Task: estimate the HSE06 result for RbCaIrH₆ in F4̄3m.
Answer: electron effective mass 0.65 electron masses

Task: estimate the PBEsol result for Mn₃Pd₂ in P4/mmm (remark: not the ground state; doubtful).
Answer: transverse speed of sound in a polycrystal 2.505 km/s and elastic Debye temperature 350.0 K

Q: What does PBEsol give for Y₂ScCu in P4mm?
A: The lowest optical phonon at the zone centre (negative if imaginary) is 95.09 cm⁻¹, the resistivity from phonons at 300 K (in the basal plane) is 58.55 μΩ cm, the resistivity from phonons at 300 K (along c) is 172.4 μΩ cm, the electron-phonon coupling constant λ is 0.720 and the electrons' mean free path at 300 K is 1.833 nm.

Task: estimate the LDA result for InGa₂AlAsSb₃ in Cm.
Answer: bulk modulus 57 GPa

Task: estimate the PBEsol result for W₄Ru in I4/m.
Answer: density of states within about 0.2 eV of the Fermi level 0.847 states/eV per atom, shear modulus (Hill average) 133.2 GPa, Young's modulus (Hill average) 350.7 GPa, elastic constant C11 489.5 GPa, elastic constant C12 210.9 GPa and elastic constant C13 251.4 GPa

Q: What does optPBE-vdW give for BaPt₂Zn₂ in I4/mmm?
A: The density of states within about 0.2 eV of the Fermi level is 0.367 states/eV per atom.

Task: estimate the r²SCAN result for Mg6Al2N in Fm-3m (on the lattice of Mg6Ga2N).
Answer: density of states within about 0.2 eV of the Fermi level 0.405 states/eV per atom

Q: What does PBEsol give for Cs₂Be₂Br₃Cl₃ in P1?
A: The calculated band gap is 5.1 eV.

Q: What does PET-OMat-S (machine-learned potential) give for Sc₂Au₃Ag in P4mm?
A: The formation energy is -0.7 eV per atom.

Q: What does HSE06 give for Fe₃CoB₂ in Fmm2?
A: The magnetic moment is 1.7 μB per atom.

Q: What does PBEsol give for InAl₃As₄ in R3m?
A: The volume is 24 Å³ per atom.

Q: What does HSE06 give for InAlNSb in R3m?
A: The calculated band gap is 0.0 eV.

Task: estimate the LDA result for HfSiC₂ in P6₃mc.
Answer: electron effective mass 0.30 electron masses

Q: What does HSE06 give for SiGe in P6₃mc (remark: without LO-TO splitting)?
A: The highest zone-center phonon is 421 cm⁻¹.
As measured, Si0.5Ge0.5 (diamond-type random alloy, Fd-3m) has a highest zone-centre phonon of 490 cm⁻¹ (film, 300 K, Raman scattering).

Q: What does PBEsol give for AuMg2GaO4 in I-42m (remark: without LO-TO splitting)?
A: The highest zone-center phonon is 627 cm⁻¹.

Task: estimate the SCAN+rVV10 result for BaNiCuSi in P6̄m2.
Answer: calculated band gap 0.0 eV